DFT results

At the vdW-DF-cx level, the cadmium iron silicide Cd2Fe3Si (R-3m, No. 166) (+2.4% biaxial strain in the (0001) plane) shows a net magnetic moment μ of 1.01 Bohr magnetons per atom. According to GGA-PBEsol, YMoO3 (Pnma) (+2.4% uniaxial strain along [001], other dimensions held) (remark: not the ground state) has a near-Fermi-level density of states (DOS, window half-width ≈ 0.4 eV) of 0.512 states/eV per atom, a spin polarisation near the Fermi level of 26.52 % and a highest spin moment of any atom of 0.477 μB. According to GGA-PBEsol, hexagonal MgB2 (-3% uniaxial strain along [11-20]) has a mean atomic volume of 9.3 Å3/atom. Measurements on unstrained MgB2 (P6/mmm) find a volume of 9.68 Å³/atom (diffraction). At the DFT-LDA level, W3Ru (Fm-3m) shows a mean atomic volume of 14.9 Å3/atom. According to GGA-PBEsol, Eu2Ag2Al (Immm) has a net magnetic moment μ of 2.81 Bohr magnetons per atom. According to HSE, Hg2Zn2SeS3 (C2) has a mean atomic volume of 23.5 Å3/atom. According to HSE, the scandium sodium oxide ScNaO2 (R-3m, No. 166) has a formation energy per atom of -2.75 eV per atom. At the r²SCAN level, hexagonal Pd2Ge (P-62m) shows a near-Fermi-level density of states (DOS, window half-width ≈ 0.4 eV) of 0.229 states/eV per atom and a highest Γ-point phonon frequency of the simulation cell of 233.3 cm^-1. At the PET-OMAD-S (machine-learned potential) level, SnSiGe2 (P-4m2, No. 115) shows a second-order elastic constant C44 of 35.87 GPa, a VRH Poisson's ratio of 0.295, an empirical Vickers hardness estimate of 4.287 GPa, an aggregate compressional wave velocity VP of 4.454 km s⁻¹, a speed of sound (shear waves, polycrystal) of 2.402 km s⁻¹ and a ΘD (elastic) of 274.3 K. At the B3LYP+SOC level, the Nb-Os-Sn compound Nb2Os3Sn2 (R3m, No. 160) shows a calculated bandgap of 0.95 eV. According to DFT-LDA, the potassium indium oxide KInO2 (P-3m1, No. 164) (remark: doubtful) has a hole effective mass (harmonic mean over directions) of 1.387 m_e. At the B3LYP level, CdB2O4 (Cccm) shows a mean atomic volume of 9.7 Å3/atom. At the HSE level, Li2ZnSnSTe3 (Cm, No. 8) shows a calculated Eg (direct) of 1.232 eV. At the rMS-RPBEl level, the Y-Ni-Ga compound Y2NiGa (P4/mmm, No. 123) shows a formation energy per atom of -0.48 eV per atom. At the GGA-PBEsol level, InGa6P7 (Imm2) (+0.8% biaxial strain in the (001) plane) shows an a-axis length of 3.916 angstrom, a lattice constant b of 27.47 angstrom, a cell length c of 5.460 angstrom, a volumetric mass density of 4.241 g/cc, a ⟨dNN⟩ of 2.372 angstrom and a shortest bond length from Ga to its first coordination sphere of 2.355 angstrom. At the PET-OMat-S (machine-learned potential) level, SrHfP2O8 (P-3m1, No. 164) shows a second-order elastic constant C44 of 44.82 GPa, a VRH Poisson's ratio of 0.261, an aggregate compressional wave velocity VP of 5.323 km s⁻¹, a speed of sound (shear waves, polycrystal) of 3.027 km s⁻¹ and a ΘD (elastic) of 411.9 K.